Computed values

C<sub>10</sub>H<sub>22</sub>MnN<sub>4</sub>O<sub>16</sub>P<sub>4</sub> in P-1 (7.5 GPa) was studied in HSEsol (remark: doubtful), where its effective mass of electrons equals 7.47 m_e. Within PBEsol+SOC, FeIr2 in P-3m1 (spins up-up-down) (remark: doubtful) is found to have an energy relative to the FM-initialized state of -12.52 meV per Fe atom. Within r²SCAN, BaYAgSe<sub>3</sub> in Cmcm (+2% biaxial strain parallel to (001)) is found to have a lattice constant a of 4.359 Å, a unit cell dimension b of 14.50 Å, a lattice parameter c of 10.63 Å, a density of 5.644 g/cm^3, a mean nearest-neighbour (NN) spacing of 2.786 Å and a minimum first-shell coordination distance d<sub>min</sub> of Ag of 2.619 Å. Experimentally, BaYAgSe3 (Cmcm) has a = 4.239 Å (single crystal, 115 K, single-crystal X-ray diffraction, on the paper's own axes). KDyTe₂ in R3̄m, no. 166 was studied in MACE-MPA-0 (machine-learned potential), where its mean atomic volume equals 36.2 Å³/atom. Within GGA-PBEsol, YSb2O4Cl in P4/mmm is found to have a direction-averaged hole mass m<sub>h</sub> (harmonic mean) of 0.732 m_e, a G<sub>H</sub> of 46.43 GPa, an isotropic Young's modulus in the Voigt–Reuss–Hill (VRH) scheme of 118.1 GPa, an elastic stiffness constant C<sub>11</sub> of 194.1 GPa and an elastic stiffness constant C<sub>12</sub> of 106.5 GPa. TiWS2Se2 in P-3m1 was studied in DFT-LDA, where its D(E) averaged from about 0.4 eV below to about 0.4 eV above E<sub>F</sub> equals 0.307 states/eV per atom. Within GGA-PBEsol, FePb in P6/mmm (uud spin arrangement) is found to have a D(E) averaged from about 0.2 eV below to about 0.2 eV above E<sub>F</sub> of 1.211 states/eV per atom, a spin polarization around the Fermi energy of 10.37 % and a maximum local spin moment of 2.047 μ_B. CsNaMnCl<sub>4</sub>Br<sub>2</sub> in I-4m2 was studied in HSE, where its computed energy gap equals 1.41 eV.